At the r2SCAN with its own U and V level, double perovskite Ba2MgWO6 (Fm-3m) (on the r2SCAN structure) shows a theoretical band gap of 4.16 eV.

According to vdW-DF3-opt2, monoclinic O₂W has a theoretical band gap of 0.00 eV.

Measurements on Cu2GeS3 (Cc) find a band gap of 1.65 eV (powder, 295 K, quantum-efficiency edge). According to r2SCANh, monoclinic Cu₂GeS₃ (Cc, no. 9) (r2SCAN-optimized structure) has a theoretical band gap of 1.03 eV.

Experimentally, CdSe (P63mc) has a band gap of 1.7 eV (hexagonal). At the r2SCAN0 level, wurtzite CdSe (P6₃mc, no. 186) shows a theoretical band gap of 2.47 eV.

At the revPBE level, ClNa₃O₄W (P4/nmm, no. 129) shows a theoretical band gap of 4.69 eV.

According to r2SCAN0, Cl₃Er (C2/m, no. 12) (remark: 4f levels left out) has a theoretical band gap of 7.44 eV.

In the lab, RbF (Fm-3m) shows a band gap of 10.3 eV (rock salt, mostly low-temperature values). According to HSE06 with spin-orbit coupling, rock-salt RbF (Fm-3m) (on the r2SCAN structure) has a theoretical band gap of 7.64 eV.

Experimentally, CdCl2 (R-3m) has a band gap of 6.4 eV (single crystal, near-normal-incidence reflectance). According to B3LYP, CdCl₂ (R3̄m, no. 166) (remark: it relaxed far from the starting structure) has a theoretical band gap of 5.36 eV.